1. Ca2CdN in Cmcm: r²SCAN shear modulus of elasticity 23 GPa, E 59 GPa
2. Li4Sn3V5O16 in P1: r2SCAN+U+rVV10 density 4.96 g/cm^3, energy relative to competing phases 65 meV atom⁻¹
3. NaGaSi2O6 clinopyroxene: an optimally tuned hybrid (PBE-based) short-range HFX fraction α_SR (tuned) 34.0 %, Wannier function spread (tuning orbital) 0.88 Å²
4. KAsO2 (potassium arsenite) in Cc: HSE theoretical min. direct gap 4.57 eV
5. orthorhombic silicon disulfide: rev-vdW-DF2 density 2.11 g/cm^3, energy relative to competing phases 11 meV atom⁻¹; vs expt.: density = 2.02 g/cm³ (orthorhombic)
6. Cu3VO6 in Cmc21: r2SCAN+DMFT at 600 K, paramagnetic maximum DMFT instantaneous local moment √⟨m_z²⟩ 0.94 μ_B, largest long-lived local moment along one axis in paramagnetic DMFT 0.80 μ_B
7. Ca3BiO6 in R-3: r²SCAN shear modulus of elasticity 21 GPa, E 59 GPa
8. Mg4ZnO5 in C2/m: AFQMC on cohesion (with the RPA's size correction) cohesive energy from auxiliary-field quantum Monte Carlo 4.88 eV per atom, correlation share of E_coh 32 %
9. α-rubidium azide, (001) slab: r2SCAN+rVV10 surface energy 0.37 J m⁻²
10. YMn4Al8 in I4/mmm: r²SCAN formation enthalpy -0.37 eV per atom
11. pyrite-type magnesium ditelluride in Pa-3, (302) slab: r2SCAN+rVV10 surface energy 0.55 J m⁻²
12. Au3PTe4 in Pmn21: r2SCAN+rVV10 V/N 28.8 Å3/atom
13. YCrO4 (yttrium chromate(V)) in I41/a: r2SCAN+U V/N 11.7 Å3/atom; vs expt.: YCrO4 (I41/amd): volume = 13.17 Å³/atom (diffraction)
14. Zr3Co8Cu in R3m, no spin: r²SCAN theoretical electronic band gap 0.00 eV
15. CaVSi2O6 in C2/c, (110) slab: r2SCAN+U surface energy 1.19 J m⁻²
16. MnCO3 in P2/c: the RPA on formation and cohesion (on r2SCAN's orbitals) (remark: from α-Mn and O2 molecules) ΔE_f^RPA -1.749 eV per atom; vs expt.: MnCO3 (R-3c): formation enthalpy = -1.853 eV/atom (298 K)
17. Nb2Cr2C3 in C2/m: r²SCAN shear modulus of elasticity 152 GPa, E 374 GPa
18. WCoB in Pnma: r²SCAN net magnetization 0.00 Bohr magnetons per atom
19. Ti2Pd2Cu in Cmcm, non-spin-polarized: r²SCAN bulk modulus B_0 159 GPa
20. Mg2ZnSe2S in Cmc21: HSE theoretical electronic band gap 3.56 eV
21. FeCoAs4 in P2/m, (010) slab: r²SCAN E_vac − E_F 4.72 eV
22. Cs2MoCl6 (cesium hexachloromolybdate(IV)) in I4/mmm: r²SCAN tensile strain at maximum stress 5 %, ideal tensile strength along ⟨100⟩ 0.711 GPa
23. cryolite-type Na3CuF6: r2SCAN+U shear modulus of elasticity 28 GPa, E 72 GPa
24. MgTeF6 in R-3: r²SCAN formation enthalpy -2.73 eV per atom